| Crystal | Space group | Case | experiment | Method | IP (G0W0) [eV] | Depth of the G0W0 conduction band minimum below the vacuum level at the most stable surface [eV] |
|---|---|---|---|---|---|---|
| Bi4GeSe7 | P-3m1 | (0001) surface | - | band alignment in G0W0 (on r2SCAN's bands) | 6.16 | 5.25 |
| post-perovskite calcium tin oxide(130) surface | - | - | CaSnO3 (Pnma): ionisation energy 8.305 eV (film, 12 nm, in situ UPS) | band alignment in G0W0 (on r2SCAN's bands) | 6.77 | 1.78 |